DFT results

Zr$_4$GeSi (I422), -1.5% equibiaxial strain in (100)
functional: r2SCAN meta-GGA
volume: 19.3 Å³ per atom

InAsO$_3$ (R3m)
functional: DFT (PBEsol)
volume: 15.6 Å³ per atom

BaSrCaFeO$_5$ (Imm2)
functional: optB86b-vdW+U
density of states within about 0.4 eV of the Fermi level: 0.190 states/eV per atom
spin polarisation near the Fermi level: 94.34 %
largest spin moment on one atom: 3.757 μB

CaZnSn (P6$_3$/mmc)
functional: r2SCAN+SOC
formation energy: -0.57 eV per atom

ZnS (R3m), +3% equibiaxial strain in (0001)
functional: Stillinger-Weber (force field)
volume: 20.3 Å³ per atom
expt.: unstrained ZnS (16-layer polytype, P63mc): volume = 19.78 Å³/atom (diffraction)

Ag3In (P-6m2)
functional: DFT (PBEsol)
remark: doubtful
mean Fermi velocity: 11.19 10⁵ m/s

CoZn3Te4 (P-42m)
functional: r2SCAN meta-GGA
elastic constant C33: 70.16 GPa
elastic constant C44: 32.18 GPa
highest zone-centre vibration of the computed cell: 214.2 cm⁻¹
largest spin moment on one atom: 2.360 μB
Poisson's ratio (Hill average): 0.291
longitudinal speed of sound in a polycrystal: 3.811 km/s

HfRuCuSi2 (I-4m2)
functional: AM05
density of states within about 0.2 eV of the Fermi level: 0.649 states/eV per atom